DFT results

KFeSe2 (space group C2/c), +0.75% biaxial strain in the (001) plane
functional: PBEsol
volume: 26.0 Å³/atom

cinnabar-type HgTe
functional: LDA
remark: doubtful: it relaxed to a cell whose proportions differ from the given one's by over 8%
volume: 26.6 Å³/atom
experiment: HgTe (F-43m): volume = 34.01 Å³/atom (diffraction)

Ga5PAs3Sb (space group R3m)
functional: SevenNet-l3i5 (machine-learned potential)
volume: 24.2 Å³/atom

CoIn2O4 (space group Fd-3m)
functional: PBE+U
volume: 13.2 Å³/atom

SmTiO2S (space group P4/mmm)
functional: PBE
volume: 15.2 Å³/atom

Ga3Al3As2Sb4 (space group Cm), (100) plane strained biaxially by -2.4%
functional: PBEsol
volume: 25.9 Å³/atom

Ba4Mg2In2Si3Ge (space group Fmm2), -0.5% uniaxial strain along [001]
functional: PET-OMAD-S (machine-learned potential)
volume: 29.7 Å³/atom

Ni4TiSiO8 (space group F-43m), under uniaxial strain of +0.8% in the [001] direction
functional: SevenNet-l3i5 (machine-learned potential)
volume: 10.2 Å³/atom

BaSrF4 (space group Imma)
functional: PBE
volume: 18.6 Å³/atom

Sn2GeSiO8 (space group I-4)
functional: PBEsol
volume: 10.1 Å³/atom

MgGeO2 (space group P4/nmm)
functional: r²SCAN+rVV10
volume: 15.0 Å³/atom

GeBiSbTe4 (space group R3m), under uniaxial strain of -1.2% in the [1-100] direction
functional: rev-vdW-DF2
volume: 31.7 Å³/atom

Ge2Ga2Se5 (space group P-3m1)
functional: LDA
volume: 21.0 Å³/atom

RuNi (space group R-3m)
functional: r2SCAN
volume: 12.2 Å³/atom

rocksalt ZrN, at 4 GPa
functional: TPSS
volume: 11.9 Å³/atom
experiment: ZrN (Fm-3m) at ambient pressure: volume = 11.99 Å³/atom (diffraction)

NaLiTaNbO6 (space group R3), (0001) plane strained biaxially by -0.75%
functional: vdW-DF-cx
volume: 11.3 Å³/atom

Co2CrGa Heusler alloy
functional: LDA
volume: 11.0 Å³/atom
experiment: volume = 12.23 Å³/atom (diffraction)

fluorite CaF2, (001) plane strained biaxially by -2%
functional: PET-OMat-S (machine-learned potential)
volume: 13.6 Å³/atom
experiment: unstrained CaF2 (Fm-3m): volume = 13.59 Å³/atom (diffraction)

RbAu (space group Pm-3m)
functional: r2SCAN
volume: 34.4 Å³/atom
experiment: volume = 34.41 Å³/atom (293 K, diffraction)

NiAl (space group R-3m), (0001) plane strained biaxially by -0.8%
functional: EAM (force field)
volume: 12.1 Å³/atom
experiment: unstrained NiAl (Pm-3m): volume = 11.96 Å³/atom (diffraction)

bcc Ta
functional: r2SCAN
volume: 18.1 Å³/atom
experiment: volume = 18.06 Å³/atom (diffraction)

SnGeS4 (space group P2/m)
functional: PET-OMat-S+D3(BJ) (machine-learned potential)
volume: 21.4 Å³/atom

CuPt-ordered InGaSb2 (space group R3m)
functional: PET-OMAD-S (machine-learned potential)
volume: 31.6 Å³/atom

MoNi15Al4 (space group P4/mmm)
functional: PBE
volume: 11.4 Å³/atom

GaAlSb2 (space group P-4m2)
functional: MS2
volume: 28.9 Å³/atom

La2IrAuSi2 (space group Imm2), under uniaxial strain of -3% in the [100] direction
functional: PBEsol
volume: 21.7 Å³/atom

TiMo (space group Cmmm), (001) plane strained biaxially by +0.5%
functional: PBE
volume: 16.0 Å³/atom

Li2PbHfSe4 (space group Pmm2), at 1 GPa
functional: WC
volume: 22.3 Å³/atom

TiNbI8 (space group C2)
functional: PBE+D3(BJ)
volume: 36.1 Å³/atom

TiWO5 (space group Pmn21), (001) plane strained biaxially by +1%
functional: PET-OMAD-S (machine-learned potential)
volume: 13.2 Å³/atom

chalcopyrite CuInSe2 (space group I-42d)
functional: PBE+D3
volume: 24.4 Å³/atom
experiment: volume = 24.24 Å³/atom (diffraction)

Ni3Al5 (space group P4/mmm), (001) plane strained biaxially by +2%
functional: PET-MAD-S 1.6 (machine-learned potential)
volume: 12.8 Å³/atom